Task: estimate the HSE06 result for Cd5Se4Te (Cm).
Answer: calculated max. energy gap near EF 0.819 eV and calculated energy of the lowest unoccupied state relative to the highest occupied state 0.819 eV
Experimentally, CdSe0.8Te0.2 (alloy, P63mc) has a band gap of 1.56 eV (film, optical absorption).

Q: What does HSE06 give for Cd2HgS2Se (P3m1)?
A: The calculated max. energy gap near EF is 0.925 eV and the calculated energy of the lowest unoccupied state relative to the highest occupied state is 0.925 eV.

Q: What does WC give for the neutral Lu vacancy (V_Lu) in lutetium niobate (LuNbO4) (P2/c) (24-atom host supercell)?
A: The calculated max. energy gap near EF is 2.633 eV and the calculated energy of the lowest unoccupied state relative to the highest occupied state is 0.252 eV.

Q: What does HSEsol give for magnesium zinc oxide (MgZnO2) (R-3m)?
A: The calculated max. energy gap near EF is 4.343 eV and the calculated energy of the lowest unoccupied state relative to the highest occupied state is 4.343 eV.
As measured, Mg0.5Zn0.5O (alloy) has a band gap of 4.5 eV (film).

Task: estimate the PBE result for the neutral Ti vacancy (V_Ti) in LiNbO3-type TiFeO3 (40-atom host supercell).
Answer: calculated max. energy gap near EF 0.858 eV and calculated energy of the lowest unoccupied state relative to the highest occupied state 0.000 eV

Task: estimate the r2SCAN+rVV10 result for a neutral Ge-on-Sn antisite in SnSiGe2 (P-4m2) (32-atom cell).
Answer: calculated max. energy gap near EF 0.325 eV and calculated energy of the lowest unoccupied state relative to the highest occupied state 0.325 eV

Q: What does PBE give for a substitutional Al impurity at the Zn site (Al_Zn) in magnesium zinc oxide (MgZn2O3) (Imm2) (substitution level 1/10)?
A: The calculated max. energy gap near EF is 1.481 eV and the calculated energy of the lowest unoccupied state relative to the highest occupied state is 0.000 eV.
Experimentally, MgZn2O3 (alloy, P63mc) has a band gap of 3.99 eV (film, optical transmission).

Task: estimate the HSE06 result for rhombohedral antimony triiodide.
Answer: calculated max. energy gap near EF 2.712 eV and calculated energy of the lowest unoccupied state relative to the highest occupied state 2.712 eV
When it is measured, the band gap is 2.3 eV.

Q: What does HSE06 give for a substitutional Y impurity at the Sc site (Y_Sc) in magnesium scandium sulfide (MgSc2S4) (I41/amd) (substitution level 1/8)?
A: The calculated max. energy gap near EF is 2.646 eV and the calculated energy of the lowest unoccupied state relative to the highest occupied state is 2.646 eV.
Experimentally, undoped MgSc2S4 (Fd-3m) has a band gap of 3.0 eV (powder, 300 K, optical).

Q: What does WC give for a substitutional Sn impurity at the In site (Sn_In) in H2InCrO4 (Pm) (substitution level 1/4) (remark: doubtful: the moment doesn't fit the electron count, so bands are partly filled on this k-mesh)?
A: The calculated max. energy gap near EF is 0.493 eV and the calculated energy of the lowest unoccupied state relative to the highest occupied state is 0.000 eV.

Q: What does PBEsol give for neutral interstitial Ga (Ga_i) in gallium aluminum arsenide (GaAl2As3) (I-4m2) (30-atom host supercell)?
A: The calculated max. energy gap near EF is 1.204 eV and the calculated energy of the lowest unoccupied state relative to the highest occupied state is 0.000 eV.

Q: What does PBEsol give for the neutral Si vacancy (V_Si) (site 1 of 2) in TiSi3O8 (P2/m) (48-atom host supercell) (remark: doubtful: the moment doesn't fit the electron count, so bands are partly filled on this k-mesh)?
A: The calculated max. energy gap near EF is 0.859 eV and the calculated energy of the lowest unoccupied state relative to the highest occupied state is 0.000 eV.

Task: estimate the HSE06@PBE result for chalcopyrite AgAlS2 (I-42d).
Answer: calculated max. energy gap near EF 3.161 eV and calculated energy of the lowest unoccupied state relative to the highest occupied state 3.161 eV
Experimentally, AgAlS2 (I-42d) has a band gap of 3.13 eV (single crystal, room-temperature gap).

Task: estimate the r2SCAN+D3(BJ) result for a substitutional Bi impurity at the Hf site (Bi_Hf) in hafnium zirconium sulfide (HfZrS4) (P2/m) (substitution level 1/4).
Answer: calculated max. energy gap near EF 1.333 eV and calculated energy of the lowest unoccupied state relative to the highest occupied state 0.000 eV

Q: What does HSE06 give for a neutral Al-on-Sc antisite defect (Al_Sc) in scandium aluminum nitride (ScAl3N4) (Pm-3m) (32-atom host supercell)?
A: The calculated max. energy gap near EF is 3.851 eV and the calculated energy of the lowest unoccupied state relative to the highest occupied state is 3.851 eV.

Task: estimate the mBJ result for lithium hexafluorophosphate (LiPF6) (R-3).
Answer: calculated max. energy gap near EF 11.50 eV and calculated energy of the lowest unoccupied state relative to the highest occupied state 11.50 eV

Q: What does LDA give for a neutral Fe vacancy in FePO3 (R3m) (40-atom cell)?
A: The calculated max. energy gap near EF is 0.361 eV and the calculated energy of the lowest unoccupied state relative to the highest occupied state is 0.000 eV.

Task: estimate the HSE06@PBE result for ferroelectric orthorhombic zirconia.
Answer: calculated max. energy gap near EF 5.930 eV and calculated energy of the lowest unoccupied state relative to the highest occupied state 5.930 eV
As measured, ZrO2 (phase not stated) has a band gap of 5.8 eV (gate oxide).

Q: What does r2SCAN give for a substitutional Br impurity at the S site (Br_S) (next to 3 Mo) in WMoS2Se2 (P3m1) (substitution level 1/8)?
A: The calculated max. energy gap near EF is 0.568 eV and the calculated energy of the lowest unoccupied state relative to the highest occupied state is 0.000 eV.
In the lab, WMoS2Se2 (alloy, P63/mmc) shows an optical gap of 1.74 eV (nanostructure, UV-Vis absorbance).

Task: estimate the HSE06 result for a substitutional Ti impurity at the Sc site (Ti_Sc) (site 3 of 3) in scandium aluminum nitride (ScAlN2) (Cm) (substitution level 1/6).
Answer: calculated max. energy gap near EF 2.668 eV, calculated energy of the lowest unoccupied state relative to the highest occupied state 1.518 eV, total spin moment ms of the cell 1 μ_B and highest spin magnetic moment among all atomic sites 0.708 μ_B

Q: What does PBEsol give for beta-magnesium pyrophosphate?
A: The calculated max. energy gap near EF is 5.433 eV and the calculated energy of the lowest unoccupied state relative to the highest occupied state is 5.433 eV.

Q: What does HSE06 give for GaBN2 (P3m1)?
A: The calculated max. energy gap near EF is 4.796 eV and the calculated energy of the lowest unoccupied state relative to the highest occupied state is 4.796 eV.

Q: What does LDA give for a substitutional Ag impurity at the Cd site (Ag_Cd) in beta-H2CdO2 (Ag doping level: 25%)?
A: The calculated max. energy gap near EF is 0.383 eV and the calculated energy of the lowest unoccupied state relative to the highest occupied state is 0.000 eV.
Experimentally, H2CdO2 (P-3m1) has a band gap of 4.45 eV (nanostructure, 40 nm, optical absorption).

Task: estimate the HSE06@PBE result for the neutral O vacancy (V_O) (3-fold site) in HfSnSi2O8 (I-4m2) (36-atom host supercell).
Answer: calculated max. energy gap near EF 3.083 eV and calculated energy of the lowest unoccupied state relative to the highest occupied state 3.083 eV